| crystal | space group | case | functional | remark | result | measured |
|---|---|---|---|---|---|---|
| CsAcSe2 | No. 166 | - | r²SCAN | - | static dielectric constant 11.0 | - |
| Mg2Cd3S5 | No. 160 | under biaxial strain of -0.75% in the (0001) plane | PET-OMAD-S (machine-learned potential) | - | energy relative to the unstrained cell 0.762 meV/atom; mean in-plane stress, positive in tension -0.703 GPa | - |
| NbNiCd | No. 216 | - | GGA-PBEsol | - | volume 17.2 Å³ per atom | - |
| CsAuC2 | No. 123 | - | RPA@r2SCAN | - | formation energy 0.14 eV per atom | - |
| Zn3AsBr3 | No. 6 | - | PET-OMAD-S+D3(BJ) (machine-learned potential) | - | volume 25.5 Å³ per atom | - |
| PdAl2 | No. 225 | (001)-plane biaxial strain: +3.6%, cell clamped out of plane | PET-MAD-S 1.6 (machine-learned potential) | without LO-TO splitting | highest zone-center phonon frequency 251 cm⁻¹ | - |
| TaNiSi | No. 189 | same cell size and shape as ZrNiSi | GGA-PBEsol | doubtful | resistivity from phonons at 300 K (in the basal plane) 313.6 μΩ cm; resistivity from phonons at 300 K (along c) 128.8 μΩ cm; electron-phonon coupling constant λ 1.015; electrons' mean free path at 300 K 1.233 nm | - |
| Zr3Rh2In3 | No. 189 | - | PET-OMAD-S (machine-learned potential) | - | shear modulus (Hill average) 58.60 GPa; Young's modulus (Hill average) 151.4 GPa; elastic constant C11 201.4 GPa; elastic constant C12 89.67 GPa; elastic constant C13 88.97 GPa; elastic constant C33 159.2 GPa | - |
| LaThSe4Cl4 | No. 5 | - | HSE06+D3(BJ) | - | volume 27.8 Å³ per atom | - |
| AlB2N2P | No. 119 | [001] axis strained uniaxially by +1.5% | DD-RSH-CAM | - | theoretical band gap 2.34 eV | - |
| Au2As | No. 225 | - | GGA-PBEsol | without LO-TO splitting | highest zone-center phonon frequency 122 cm⁻¹ | - |
| pyrite-type SiO2 | Pa-3 | at 6 GPa | BKS (force field) | without LO-TO splitting | highest zone-center phonon frequency 1119 cm⁻¹ | SiO2 (P42/mnm) at ambient pressure: highest zone-centre phonon = 966.2 cm⁻¹ (Raman) |